formula	symmetry	case	theory	remark	result	experiment
Sn<sub>2</sub>SiGeO<sub>8</sub>	Immm, #71	-	DFT-PBE	-	directional harmonic mean hole mass ⟨1/m<sub>h</sub>*⟩⁻¹ 1.407 m_0; arithmetic mean of the Voigt and Reuss shear moduli 108.0 GPa; polycrystalline Young's modulus (Hill) 275.3 GPa; ω<sub>max</sub>(Γ) of the simulation cell 773.1 cm^-1; formation energy referenced to the Cmmm phases of SnSiO<sub>4</sub> and SnGeO<sub>4</sub> 3.166 meV atom⁻¹	-
WTiSiGe	Pmm2, #25	neutral germanium-on-tungsten antisite, 32-atom supercell	r2SCAN+rVV10	-	DOS near E<sub>F</sub> (about ±0.4 eV) 0.430 states/eV per atom	-
CuPt-ordered In2AsSb	R3m	(11-20) surface, 6.7 Å film	DFT-PBE	-	calculated energy gap 0.29 eV	InAs0.50Sb0.50 (alloy, zinc blende, F-43m): band gap = 0.11 eV (film, 5 K, magneto-infrared transmission)
BiCuSeO(100) slab	P4/nmm, #129	3.9 Å thick layer	TPSS	-	ionization potential 3.77 eV	-
Sn<sub>2</sub>SSe<sub>3</sub>	C2/m, #12	nanosheet, layer count 1	PBE+D3(BJ)	-	ΔH<sub>f</sub> -0.31 eV atom⁻¹	-
antimony	-	(0001) slab, thickness of about 11 Å, with substitution of the outermost Sb by Bi	DFT-PBE	doubtful: so small a gap may close between the k-points	calculated energy gap 0.04 eV	-
zinc metasilicate	R32, #155	-	DFT-PBEsol	-	lattice constant a 4.910 Å; c-axis lattice parameter 12.75 Å	-
Ta<sub>3</sub>Nb<sub>5</sub>	Pmmm, #47	-	PET-OMat-S (machine-learned potential)	-	ΔH<sub>f</sub> 0.00 eV atom⁻¹	-
Sr<sub>3</sub>P<sub>4</sub>(010) slab	Fdd2, #43	12.9 Å thick layer	hybrid DFT (HSE06)	-	electron affinity (EA) 2.02 eV	-
MgY<sub>2</sub>	R32, #155	neutral magnesium vacancy defect, 24-atom supercell	DFT-PBEsol	-	mean radial shift ⟨Δr⟩ of the defect's first neighbours (negative if inward) 0.010 Å; max. displacement of host atoms 0.077 Å	-
CuSb<sub>2</sub>GaTe<sub>5</sub>	P3m1, #156	bismuth on the tellurium site (site 5 of 5), 1-in-20 replacement	DFT (LDA)	-	DOS near E<sub>F</sub> (about ±0.4 eV) 0.385 states/eV per atom	-
bcc potassium(110) slab	-	14.8 Å thick layer	DFT-PBE	doubtful: the k-mesh, or the interpolation on it, may be too coarse	work function φ 2.40 eV	work function = 2.39 eV (single crystal, (110) face)
Zn<sub>3</sub>S<sub>2</sub>Se(010) slab	Cc, #9	11.4 Å thick layer	DFT (LDA)	-	electron affinity (EA) 3.90 eV	-
InGaN<sub>2</sub>	-	(11-20) slab, film thickness ~8 Å, plane indexed on the ordered lattice	DFT-PBEsol	-	electron affinity (EA) 4.40 eV	-
TiMoSe2Te2	P3m1	As substituting for Te (next to 3 Ti), 1 in 8	PET-OMat-S (machine-learned potential)	doubtful: it includes the strain energy of another functional's geometry	substitution energy E<sub>sub</sub> 0.97 eV	-
Cd<sub>4</sub>Se<sub>3</sub>S	P-43m, #215	-	DFT (r2SCAN)	-	θ<sub>D</sub>^el 190.7 K	-
SnMgO<sub>2</sub>	P2<sub>1</sub>/m, #11	antimony on the tin site, 1-in-8 replacement	PBE+D3	doubtful: the moment doesn't fit the electron count, so bands are partly filled on this k-mesh	total spin magnetic moment of the cell 0.555 μB; max. atomic spin moment m<sub>s</sub> 0.036 μB	-
GeSi<sub>3</sub>	P2/m, #10	neutral silicon vacancy defect (next to 4 Si), 32-atom supercell	PBE0	doubtful	total spin magnetic moment of the cell 0.500 μB; max. atomic spin moment m<sub>s</sub> 0.195 μB	-
GeSb<sub>2</sub>Se<sub>2</sub>Te<sub>2</sub>	-	neutral germanium-on-selenium antisite (next to 3 Sb) in a sheet, 28-atom cell, μ<sub>i</sub> = μ<sub>i</sub>(pure element)	DFT-PBE	doubtful: it includes the strain energy of another functional's geometry	formation energy 1.33 eV	-
Sc<sub>4</sub>InGa(11-20) slab	P-6m2, #187	9.9 Å thick layer	DFT-PBEsol	-	DOS near E<sub>F</sub> (about ±0.2 eV) 1.250 states/eV per atom	-
NbSi3C4	P3m1	P substituting for C (site 2 of 4), 1 in 16	DFT-PBE	-	substitution energy E<sub>sub</sub> 0.05 eV	-
Ca<sub>2</sub>ZnSn(010) slab	Amm2, #38	8.7 Å thick layer	PET-OMAD-S (machine-learned potential)	-	surface energy 0.69 J/m^2	-
rock salt scandium phosphide(001) slab	-	5.3 Å thick layer	PW91	-	work function φ 4.06 eV	-
titanium monoboride(010) slab	Pnma, #62	4.6 Å thick layer	DFT-PBE	-	DOS near E<sub>F</sub> (about ±0.2 eV) 0.884 states/eV per atom	-